Calculated properties

AlB₄P₄Sb (space group Imm2, No. 44)
functional: r²SCAN
density: 3.623 g/cm³
mean distance to the nearest neighbour: 2.066 Å
lattice constant a: 3.410 Å
lattice constant b: 3.414 Å
lattice constant c: 24.87 Å
mean distance from the Al site to its 4 nearest neighbours: 2.299 Å

Ga₄InAsSb₄ (space group R3m, No. 160)
functional: r²SCAN
lattice constant a: 4.333 Å
lattice constant c: 53.25 Å
density: 5.499 g/cm³
mean distance to the nearest neighbour: 2.619 Å

ScRbO₂ (space group P6₃/mmc, No. 194), under uniaxial strain of +1% in the [11̄00] direction
functional: GGA-PBEsol
remark: without LO-TO splitting
highest zone-center phonon: 580 cm-1

PbGeSTe (space group Cm, No. 8)
functional: r2SCANh
calculated band gap: 0.9 eV

A15 IrV₃, under uniaxial strain of -1.5% in the [001] direction
functional: GGA-PBEsol
volume: 13 Å³/atom
observed: unstrained IrV3 (Pm-3n): volume = 13.70 Å³/atom (diffraction)

GaAuSe₂ (space group P4₂/m, No. 84), -1% equibiaxial strain in (110)
functional: DFT-LDA
energy relative to the unstrained cell: 0.970 meV/atom
mean in-plane stress, positive in tension: -0.507 GPa

NaAlS2 (space group C2/c)
functional: DFT-LDA
remark: doubtful
hole mass (harmonic mean over directions): 0.650 m_e

ordered Hf₀.₅Ti₀.₅Au (space group P4mm, No. 99), at p = 10 GPa
functional: GGA-PBEsol
density of states within about 0.2 eV of the Fermi level: 0.486 states/eV per atom
mean Fermi velocity: 4.548 10⁵ m/s

CsNa2LaCl6 (space group R3)
functional: SCAN+rVV10
formation energy: -2.4 eV/atom

ordered MgS₀.₅Te₀.₅ (space group P3m1, No. 156), at p = 1 GPa
functional: GAM
volume: 28 Å³/atom

CsRbHgGeSe4 (space group I-4)
functional: GGA-PBEsol
formation energy: -0.7 eV/atom

SiC (space group Imm2, No. 44), +3% equibiaxial strain in (001)
functional: DFT-LDA
calculated smallest direct gap: 1.358 eV
observed: unstrained SiC (3C, F-43m): smallest direct gap = 6.0 eV (298 K)